PbSiGe2 (space group No. 115), bismuth on the silicon site (Bi_Si), 1 out of 8 / PBEsol / lattice parameter a: 4.210 angstrom / cell parameter along the c axis: 6.023 angstrom / doped-site bond distance d_avg, averaged over the 4 nearest neighbours: 2.785 angstrom / relative change in mean atomic volume: 3.190 %
(11-20) Ga2AlP3 surface (space group No. 156), d_slab = 7.8 Å / HSE06@PBE / ionization potential (IP): 5.98 eV
L10 PdPt / r2SCAN / bulk elastic modulus: 232 GPa
NaNCO (space group No. 160) / LDA / calculated minimum direct band gap: 4.497 eV
ordered GaSe0.5S0.5, neutral gallium-site vacancy (V_Ga) (next to 1 Ga, 2 S and 1 Se) in a sheet, 36 atoms/cell / PBE / net spin magnetisation per cell: 1 Bohr magnetons / largest local spin magnetic moment μ_spin: 0.133 Bohr magnetons
Li4CaMgSi2 (space group No. 160), neutral calcium-on-lithium antisite defect (Ca_Li) (next to 3 Li and 3 Si), 32 atoms/cell / PBEsol / DOS near EF (about ±0.4 eV): 0.197 states/eV per atom
lead dibromide (PbBr2) (space group No. 186), two-dimensional structure, 2-layer slab / rev-vdW-DF2 / mean nearest-neighbor separation: 3.057 angstrom / separation of the outermost nuclei along the surface normal: 9.768 angstrom / average interlayer distance d: 6.361 angstrom
NiCoO2 (space group R-3m), (11-20) surface, 5.6 Å film / PBE / work function Φ: 4.37 eV
dipotassium hexachloropalladate (K2PdCl6) (space group No. 225), (111) surface, d_slab = 11.5 Å / r2SCAN / CBM depth below vacuum: 5.67 eV
TiCuAl (space group No. 156), neutral copper-on-titanium antisite defect (Cu_Ti), 27 atoms/cell / PBEsol (remark: doubtful: the moment doesn't fit the electron count, so bands are partly filled on this k-mesh) / calculated occupied-unoccupied gap: 0.000 eV
β-disodium disulfide (space group No. 194), neutral sodium-site vacancy (V_Na) (site 2 of 2), 32-atom simulation cell, Na-rich chemical potentials / PET-OMat-S (machine-learned potential) / formation energy: 2.09 eV
LiSbO2 (space group P4mm) / rev-vdW-DF2 / cell volume per atom: 14.6 A^3/atom
titanium(IV) oxide (TiO2) (space group No. 152), (10-11) surface, d_slab = 7.8 Å / PBE / CBM depth below vacuum: 4.50 eV; vs observed: TiO2 (phase not stated): electron affinity = 4.2 eV (approximate, solar cell photoanode)
BiSbTe3 (space group No. 71), arsenic on the tellurium site (As_Te) (next to 4 Bi and 2 Sb), 8.33% As doping / PBE / lattice parameter a: 4.428 angstrom / unit-cell edge length b: 6.338 angstrom / cell parameter along the c axis: 23.38 angstrom / doped-site bond distance d_avg, averaged over the 6 nearest neighbours: 3.099 angstrom / relative change in mean atomic volume: -1.092 %
YRh2 (space group Fd-3m), neutral Rh vacancy, 24-atom cell, Rh-rich / LAK (remark: doubtful: it includes the strain energy of another functional's geometry) / formation energy: 1.92 eV
Cu3AlIn2O6 (space group No. 12) / PBEsol / calculated bandgap: 0.75 eV
V6FeNi (space group No. 200), gallium on the iron site (Ga_Fe), 1 out of 4 / revTPSS / DOS near EF (about ±0.4 eV): 1.105 states/eV per atom
ordered Cd0.5Zn0.5WO4 (space group No. 3), neutral tungsten-site vacancy (V_W) (4-fold site), 24 atoms/cell / HSE06@PBE / calculated widest DOS gap near the Fermi level EF: 4.570 eV / calculated occupied-unoccupied gap: 4.570 eV
Al6As5P (space group No. 157) / SevenNet-l3i5 (machine-learned potential) / bulk elastic modulus: 69 GPa
B3P2Sb (space group P3m1) / HSE06@PBE / calculated minimum direct band gap: 2.220 eV
(0001) hexagonal diamond elemental tin surface, d_slab = 11.3 Å, hydrogen termination / PBE (remark: doubtful: it includes the strain energy of another functional's geometry) / surface formation energy with respect to the bulk and H2 molecules: 0.383 J/m²
ferroelectric lithium metatantalate (space group No. 161) / PBEsol / cell volume per atom: 10.5 A^3/atom; vs observed: volume = 10.57 Å³/atom (293 K, diffraction)
(010) monoclinic hafnium dioxide surface, d_slab = 5.2 Å / HSE03 / ionization potential (IP): 4.75 eV
YLuNi2Sb2 (space group No. 115) / PET-OMat-S (machine-learned potential) / cell volume per atom: 20.9 A^3/atom